Computed values

Calculations on orthorhombic MoTaB2 (Amm2) with DFT (r2SCAN) yield a formation energy of -0.71 eV per atom.

With DFT (r2SCAN), we obtain for rhombohedral AlInSe3 (R3m) a volume of 26.3 Å³ per atom.

With phonons alone in PBEsol, at 300 K, we obtain for tetragonal Pt2NiZr (I4/mmm) a mean free path of electrons at 300 K of 11.3 nm.

With G₀W₀@r²SCAN, we obtain for orthorhombic LaNaSiO4 (Pnma) (start: r²SCAN) a least direct gap by G0W0 from r2SCAN of 7.12 eV and an excess of the least direct gap over the band gap by G0W0 from r2SCAN of 0.12 eV.

Calculations on NaAuAl (Pnma) with DFT (r2SCAN) yield a volume of 19.9 Å³ per atom.

Experiment gives RbBO2 (R-3c) a formation enthalpy of -2.516 eV/atom (298 K). With DFT (r2SCAN), we obtain for cubic RbBO2 (rubidium metaborate) (Fd-3m) a formation energy of -2.13 eV per atom.

Calculations on Ga3Sb2As (Cmc21) with r²SCAN+rVV10, averaged at 300 K yield a mean hole mass of 0.45 mₑ.

Calculations on orthorhombic K2RbTe3 (Cmcm) with r²SCAN+rVV10 yield a width of the clear window above the lowest plasmon of 0.00 eV, a width of the hyperbolic range of photon energy of 2.79 eV, a chroma C* of 0.00, a lightness L* of 69, a redness a* of 0.00 and a yellowness b* of 0.00.

With DFT (r2SCAN), we obtain for tetragonal Cs2N3Cl (P4/mmm) a highest vibration at Γ, without the longitudinal shift of 2146 cm⁻¹, a scattering efficiency of the strongest Raman line between 120 and 400 cm⁻¹ of 0.0 10⁻⁹ per cm and steradian and a scattering efficiency of all the Raman lines between 120 and 400 cm⁻¹, longitudinal ones aside of 0.0 10⁻⁹ per cm and steradian.

Calculations on orthorhombic MnNiI4 (Imma) with r²SCAN+U yield a calculated least direct gap of 1.68 eV.

Calculations on orthorhombic ZnCuSeBr (Pmmn) with HSE06+D3 yield a formation energy of -0.58 eV per atom.

Calculations on trigonal Mo2ZnLi2N4 (P3m1) with DFT (r2SCAN) yield a density of 6.32 g/cm³, an energy above competing phases of 22 meV/atom and a cohesive energy of 4.50 eV/atom.

With DD-r²SCANH with spin-orbit coupling, we obtain for tetragonal HgBa2TeO6 (I4/m) a calculated band gap of 2.36 eV.

With DD-r²SCANH with spin-orbit coupling, we obtain for hexagonal AcYBr6 (P-6) an excess of the least direct gap over the band gap by DD-r2SCANH of 0.00 eV.

With r²SCAN+rVV10, we obtain for orthorhombic GeTeS (I2_12_12_1) a lowest optical vibration at Γ of 29 cm⁻¹ and a top vibration frequency of 373 cm⁻¹.

Experiment gives NbSe2 (P63/mmc) a density of 6.3 g/cm³ (hexagonal, 298 K). With r²SCAN+rVV10, we obtain for 2H-niobium(IV) selenide a density of 6.22 g/cm³, a cohesive energy of 5.07 eV/atom and a states at Fermi level of 0.335 per eV per atom.

With rev-vdW-DF2, we obtain for KInI2 (P4/mmm) a formation energy of -0.96 eV per atom.

When PbCu2O2 (C2/c) is measured, the band gap is 1.7 eV (powder, optical measurement). Calculations on PbCu2O2 (C2/c) with hybrid DFT (HSE06) yield a calculated least direct gap of 1.72 eV.

Calculations on orthorhombic BaTlI3 (Pnma) (temperature: 250) with Boltzmann equation in PET-MAD, on a structure that the potential relaxed and DFT didn't yield a mean lattice thermal conductivity at 250 K by the Boltzmann equation in a learned potential of 0.31 W/(m K), a lattice thermal conductivity in its best direction at 250 K by the Boltzmann equation in a learned potential of 0.43 W/(m K), a ratio of the best direction's lattice thermal conductivity to the worst's at 250 K by the Boltzmann equation in a learned potential of 1.75, a mean lattice thermal conductivity with one isotope of each element at 250 K by the Boltzmann equation in a learned potential of 0.31 W/(m K), a mean width of the phonons, as a share of their frequency, at 250 K by the Boltzmann equation in a learned potential of 6.7 % and a share of the lattice thermal conductivity that is tunnelling between modes at 250 K by the Boltzmann equation in a learned potential of 34 %.

With DFT (r2SCAN), we obtain for SrMn2N2 (P-3m1) a largest atomic moment of 3.45 μB, a magnetisation of 0.00 T and a lead of parallel spins over the best other order of -619 meV per magnetic atom.

With hybrid DFT (HSE06), we obtain for BiCl3 (P63/m) a calculated least direct gap of 4.33 eV.

With r²SCAN+rVV10, we obtain for Sc2Se2S (Immm) a calculated band gap of 0.66 eV.

With DFT (r2SCAN), we obtain for TiMo2Sn (I4/mmm) a calculated band gap of 0.00 eV.

With r²SCAN+rVV10, we obtain for rhombohedral InKO2 (R-3m) a density of 5.40 g/cm³, an energy above competing phases of -136 meV/atom and a cohesive energy of 4.20 eV/atom.

With DFT (r2SCAN), we obtain for rhombohedral WTl6O12 (R-3) a net magnetic moment of 0.00 μB per atom.

With DD-r²SCANH with spin-orbit coupling, we obtain for SrBeSbH (P3m1) an excess of the least direct gap over the band gap by DD-r2SCANH of 0.72 eV.

With DFT (r2SCAN), we obtain for orthorhombic TlSeH (Cmc2_1) a mean electron effective mass of 0.40 electron masses.

With a learned potential, which relaxed it where DFT didn't, we obtain for HfTiNbAl (F-43m) a volume, as a learned potential alone relaxes it of 18.04 Å³ per atom, a formation energy, as a learned potential alone relaxes it of -0.147 eV per atom and an energy above rivals, as a learned potential alone relaxes it of 110 meV per atom.

Calculations on orthorhombic MgLi6Br6Cl2 (Imm2) with DFT (r2SCAN) yield a formation energy of -1.82 eV per atom.

Calculations on tetragonal MoThSi (P4/nmm) with r²SCAN+rVV10 yield a density of 9.39 g/cm³, an energy above competing phases of 114 meV/atom, a cohesive energy of 6.14 eV/atom and a states at Fermi level of 0.79 per eV per atom.

With r²SCAN+rVV10, we obtain for monoclinic TiMoO10P2 (C2/c) a calculated least direct gap of 2.22 eV.

With DFT (r2SCAN), we obtain for orthorhombic Tl2AcSr (Amm2) an energy above competing phases of 14 meV/atom.